We ran r²SCAN+U on Fe3CrO6 (space group R32, No. 155) (remark: the magnetic order is undecided) and found that its maximum local magnetic moment is 3.99 Bohr magnetons, its spontaneous magnetization is 0.46 T and its lowest energy among non-FM spin configurations, referenced to FM is -156 meV per magnetic atom.
We ran r2SCAN on Th2Rh3Si5 (space group Ibam) (remark: the magnetic order is undecided) and found that its maximum local magnetic moment is 0.07 Bohr magnetons, its spontaneous magnetization is 0.01 T, its abs(P(EF)) is 12 % and its lowest energy among non-FM spin configurations, referenced to FM is 0.0 meV per magnetic atom.
We ran r²SCAN+U on NaNiO2 (space group Cc) (remark: the magnetic order is undecided) and found that its maximum local magnetic moment is 1.01 Bohr magnetons, its spontaneous magnetization is 0.30 T and its lowest energy among non-FM spin configurations, referenced to FM is 0.0 meV per magnetic atom. In the lab, NaNiO2 (monoclinic Jahn-Teller distorted layered structure, C2/m) shows an ordered moment of 1 μB (powder, for Ni, neutron diffraction).
When CeNiC2 (space group Amm2) is calculated with r2SCAN, the maximum local magnetic moment is 0.76 Bohr magnetons and the abs(P(EF)) is 0.0 %.